First-principles data

monoclinic Sc15AuGe8Se32 (C2/m) was studied in r²SCAN+rVV10, where its volume equals 25.4 Å³ per atom.
Within rev-vdW-DF2, AgBr (P63/mmc) is found to have a net moment of 0.00 μB per atom.
Within the study of a defect (r²SCAN, along one configuration coordinate), a phosphorus atom occupying a sulfur lattice site (P_S) in orthorhombic Be2CdMgS4 (P2221) is found to have a defect's Huang-Rhys factor of 9.0 and a room-temperature width of the acceptor's emission band of 0.38 eV.
NH4Tl3Ge4Cl12 (P1) was studied in HSE, where its calculated band gap equals 3.55 eV.
Within r²SCAN+rVV10, monoclinic BeZn3Hg4Se8 (C2) is found to have a bulk modulus of 61 GPa.
Within r²SCAN, monoclinic Ga2S3 (Cc) is found to have a binding energy of a hydrogen-like donor of 51.1 meV, an orbital radius of a hydrogen-like donor of 15.6 Å and a static permittivity that screens a point charge of 9.0.
monoclinic PbPt24Ni6Ho (Pm) was studied in r²SCAN, where its density equals 18.58 g/cm³, its energy above competing phases equals 94 meV/atom and its states at Fermi level equals 0.93 per eV per atom.
Within r²SCAN, IrCu3 (P63/mcm) is found to have a bulk modulus of 199 GPa.
PbZn6Pd7F42 (P1) was studied in r²SCAN0, where its energy of formation equals -1.96 eV per atom.
The (120) surface of Si2(CN2)N2 (P42/m) was studied in r²SCAN (remark: may be polar), where its surface energy equals 1.11 J/m².
Within r²SCAN, KSbO3-type Ir3La3O11 is found to have a volume of 12.6 Å³ per atom. Measurements on Ir3La3O11 (Pn-3) find a volume of 12.60 Å³/atom (diffraction).
monoclinic Ru2Bi5O12 (C2/m) was studied in r²SCAN, where its energy of formation equals -1.23 eV per atom.